First-principles data

According to r2SCAN+rVV10, SiS (space group Pnma) has a cell volume per atom of 19.2 Å^3/atom.

According to DFT (r2SCAN), cubic Y4NiS3 (space group Pm-3m) has a G of 44 GPa and a Young's modulus E of 114 GPa.

According to r2SCAN+U, SrMn(SeO3)2 (space group P21/c) has a cell volume per atom of 15.9 Å^3/atom. When SrMn(SeO3)2 (P21/c) is measured, the volume is 15.74 Å³/atom (298 K, diffraction).

At the hybrid DFT (HSE06) level, rhombohedral As2Te3 shows a calculated lowest direct bandgap of 0.57 eV. Experiment gives As2Te3 (monoclinic, C2/m) a band gap of 1.0 eV (0 K).

At the r2SCAN, intrinsic part, bands filled at 300 K level, cubic Ca3Ni4Ga4 (space group I-43m) shows a r²SCAN intrinsic SHC for a spin current polarized along its flow direction of 0 ħ/e S/cm and a σ_SH (r2SCAN) of 249 ħ/e S/cm.

According to r2SCAN0, of the electrons alone, at long wavelengths, Mg2CdO3 (space group Immm) has a double refraction of 0.049 and an index of refraction of 1.852.

At the G0W0@r2SCAN level, rhombohedral Co4ZnSi3 (space group R3) shows a hot-electron lifetime at 2 eV (G0W0) of 6.6 fs, a G0W0 electron inelastic scattering length at 2 eV of 2.2 nm, a G0W0 electron inelastic scattering length at 5 eV of 1.9 nm, a hot-hole lifetime at 2 eV (G0W0) of 3.7 fs and a G0W0 hole inelastic mean free path at 2 eV of 0.4 nm.

According to r2SCAN+rVV10, orthorhombic BiSc3Te2 (space group Immm) has a formation energy from the elements of -1.16 eV atom⁻¹.

At the DFT (r2SCAN) level, tetragonal BeAl2S4 (space group I-4) (temperature: 300) shows a lattice contribution to the thermal conductivity at room temperature, maximized over direction (Boltzmann equation, r2SCAN functional) of 27.27 W m-1 K-1, an isotope-pure κ_ph at room temperature, averaged over directions (BTE, r2SCAN) of 24.54 W m-1 K-1, a four-phonon contribution to the total scattering rate of heat-carrying phonons at room temperature (BTE, r2SCAN) of 4.4 %, a phonon MFP at 50% of cumulative κ_L at room temperature from the Boltzmann transport equation with r2SCAN of 109.2 nm, a lattice thermal conductivity along the a axis at room temperature from the Boltzmann transport equation with r2SCAN of 22.63 W m-1 K-1 and a phonon thermal conductivity along b at room temperature from r²SCAN Boltzmann transport calculations of 22.63 W m-1 K-1.

According to Boltzmann equation in r2SCAN, monoclinic CsUNbO6 (space group P21/c) has a fractional contribution of intermode tunnelling to κ_ph at room temperature from the phonon Boltzmann equation in r2SCAN of 34.00 %, a highest-to-lowest directional ratio of lattice thermal conductivity κ_l at room temperature obtained by solving the BTE with r2SCAN force constants of 2.80, a lattice contribution to the thermal conductivity along the least conducting axis at room temperature, calculated by solving the BTE with the r²SCAN functional of 0.37 W m-1 K-1, a mean relative phonon linewidth at room temperature (BTE, r2SCAN) of 3.90 % and an orientationally averaged κ_lat at room temperature from r2SCAN of 0.78 W m-1 K-1.

At the DFT (r2SCAN) level, tetragonal LaIrPO (space group P4/nmm) shows a magnetization M of 0.00 μ_B/atom.

At the r2SCAN+rVV10 level, orthorhombic KAlSb4 (space group Pnma) shows a lattice thermal conductivity along the a axis at room temperature from the Boltzmann transport equation with r2SCAN of 0.81 W m-1 K-1, a phonon thermal conductivity along b at room temperature from r²SCAN Boltzmann transport calculations of 3.30 W m-1 K-1, a lattice contribution to the c-axis thermal conductivity at room temperature from Boltzmann transport theory at the r2SCAN level of 0.79 W m-1 K-1, a phonon MFP at 50% of cumulative κ_L at room temperature from the Boltzmann transport equation with r2SCAN of 16.9 nm, an isotope-pure κ_ph at room temperature, averaged over directions (BTE, r2SCAN) of 1.66 W m-1 K-1 and a four-phonon contribution to the total scattering rate of heat-carrying phonons at room temperature (BTE, r2SCAN) of 12.0 %.

At the HSE06, with r2SCAN's spin-orbit correction level, monoclinic BiIn3S6 (space group P21/m) shows a calculated photodiode E_g of 2.01 eV.

According to G0W0 with spin-orbit coupling, rhombohedral CdZnSeS (space group R3m) has a calculated E_g of 1.86 eV. Experiment gives Cd0.5Zn0.5S0.5Se0.5 (wurtzite, P63mc) a band gap of 2.45 eV (film, 300 K, optical transmission).

According to r2SCAN+U, cubic Li2BiCo3O8 (space group P4332) (non-spin-polarized) has a cell volume per atom of 10.1 Å^3/atom.

According to DFT (r2SCAN), tetragonal NdPd2O4 (space group I41/a) has a mass density of 7.96 g/cm³, a ΔE vs. competing phases of -32 meV atom⁻¹ and a Fermi-level density of states of 0.60 per eV per atom.

According to DFT (r2SCAN), Sc4RhIn (space group F-43m) has a cell volume per atom of 21.7 Å^3/atom.

According to DFT (r2SCAN), rhombohedral InZr4Te8 (space group R-3m) has a magnetization M of 0.00 μ_B/atom.

At the DFT (r2SCAN) level, monoclinic Li4Sr3Si2N6 (space group C2/m) shows a formation energy from the elements of -1.07 eV atom⁻¹.

At the DFT (r2SCAN) level, Y5ZrN6 (space group C2/m) shows a formation energy from the elements of -1.98 eV atom⁻¹.

According to Boltzmann equation in r2SCAN, orthorhombic Tl2Cu2SnS4 (space group Ibam) has a mean relative phonon linewidth at room temperature (BTE, r2SCAN) of 66.10 %.

At the hybrid DFT (HSE06) level, triclinic Fe3Al2Si3 (space group P-1) shows a calculated lowest direct bandgap of 1.16 eV. When it is measured, the band gap is 0.18 eV (polycrystal, Arrhenius plot of resistivity).

According to DFT (r2SCAN), BaSr2(PO4)2 (space group R-3m) has a Debye sound velocity of 3.36 km/s, a fastest elastic wave speed in any crystal direction of 6.03 km/s, a lowest elastic wave velocity along any direction of 2.48 km/s, a polycrystalline acoustic impedance of 26.9 MRayl and a Cahill–Watson–Pohl κ_L,min at room temperature of 1.01 W m-1 K-1.

At the DFT (r2SCAN) level, monoclinic MgFeO4 (space group P2/c) shows a mass density of 4.07 g/cm³, a ΔE vs. competing phases of 174 meV atom⁻¹ and a cohesive energy (E_coh) of 4.49 eV atom⁻¹.